Simulation summary

[r²SCAN+rVV10] Hg23Se3 (No. 156): total magnetic moment per atom = 0.00 Bohr magnetons per atom
[r²SCAN] (10-18) Ta4CN3 surface (No. 194): γ_surf = 2.96 J m-2
[r²SCAN] Ga6In6IrLa4 (No. 229): ρ = 7.80 g/cm³, energy above the lowest-energy combination of other phases = 83 meV atom⁻¹, cohesive energy of the solid = 3.79 eV atom⁻¹, total DOS at the Fermi energy = 0.36 per eV per atom
[r²SCAN] GaCuLi2Cs2Se4 (No. 21): total magnetic moment per atom = 0.00 Bohr magnetons per atom
[r²SCAN] (111) Pt3La surface (No. 221): γ_surf = 1.30 J m-2
[r²SCAN] GdGa18B5N24 (P1): ρ = 5.81 g/cm³, energy above the lowest-energy combination of other phases = 211 meV atom⁻¹, cohesive energy of the solid = 4.83 eV atom⁻¹
[HSE06] HgMg3Cu3SbO8 (No. 166): theoretical band-gap energy = 2.63 eV
[r²SCAN] GaInPtYb (No. 62): modulus of rigidity (G) = 36 GPa, Young's modulus = 94 GPa
[r²SCAN] Cu12Si (Im-3), (110) surface: WF = 4.48 eV
[HSE06] CdCaO2 (No. 62): theoretical lowest direct bandgap = 2.15 eV, theoretical band gap including spin-orbit coupling = 2.06 eV, ρ = 5.58 g/cm³, energy above the lowest-energy combination of other phases = 98 meV atom⁻¹ [lab value: Cd0.5Ca0.5O (alloy, Fm-3m): optical gap 2.83 eV]
[r²SCAN] AlMgGdO4 (No. 14) (remark: the magnetic order is undecided): total magnetic moment per atom = 0.00 Bohr magnetons per atom
[r²SCAN] Ni3Al2Si3 (P4/nmm): V/N = 12.9 Å^3/atom
[r²SCAN] Pt2Si3 (P21/c): bulk modulus B = 167 GPa
[r²SCAN] RuY6O12 (No. 148): modulus of rigidity (G) = 64 GPa, Young's modulus = 168 GPa
[PBEsol] ZrNbNi6 (Cmmm): total magnetic moment per atom = 0.00 Bohr magnetons per atom
[r²SCAN+rVV10] (100) antimony trifluoride surface (No. 40): valence band maximum below the vacuum level = 8.25 eV
[r²SCAN] (210) SnPd surface (No. 62): WF = 4.49 eV
[r²SCAN] ordered Cd0.25Zn0.75O (No. 186): formation energy = -1.51 eV atom⁻¹
[HSE06] Ca3N2 (C2/m): theoretical lowest direct bandgap = 1.30 eV [lab value: Ca3N2 (α, anti-bixbyite, Ia-3): band gap 1.55 eV]
[r²SCAN+rVV10] Li6CdTe4 (Fd-3m): total magnetic moment per atom = 0.00 Bohr magnetons per atom
[HSE06] SrCaGaPN4 (I-4): V/N = 12.9 Å^3/atom
[r²SCAN] (111) Pa4CuTl11F32 surface (No. 8) (remark: may be polar): γ_surf = 0.17 J m-2
[r²SCAN+rVV10] Ca8Sr3Ba5Si8 (No. 99): formation energy = -0.53 eV atom⁻¹
[r²SCAN] Hf2LuB6 (No. 166): modulus of rigidity (G) = 236 GPa, Young's modulus = 529 GPa
[PBEsol] Al2NbMg (No. 123): modulus of rigidity (G) = 75 GPa, Young's modulus = 183 GPa
[r²SCAN] (310) copper(I) phosphide surface (No. 220): WF = 4.68 eV [lab value: Cu3P (P63cm): work function 5.2 eV (photoelectron yield spectroscopy)]
[the Bethe-Salpeter equation (on r²SCAN's bands)] RuTi16Mg15O48 (No. 146): E_b^BSE (lowest singlet exciton) = 0.898 eV, singlet–triplet energy gap ΔE_ST = 278.3 meV
[r²SCAN] LiTlBa2Mg4Cr2O24P4 (No. 146): total magnetic moment per atom = 0.00 Bohr magnetons per atom
[r²SCAN+rVV10] ZnAs2O4 (P21/c): bulk modulus B = 40 GPa
[r²SCAN] PtRuFeGe (No. 31): V/N = 13.9 Å^3/atom
[r²SCAN] ruthenium dioxide (No. 60): formation energy = -1.14 eV atom⁻¹ [lab value: RuO2 (P42/mnm): formation enthalpy -72.8 kcal/mol (298 K)]
[r²SCAN] W5Si3 (P4/nmm): V/N = 14.5 Å^3/atom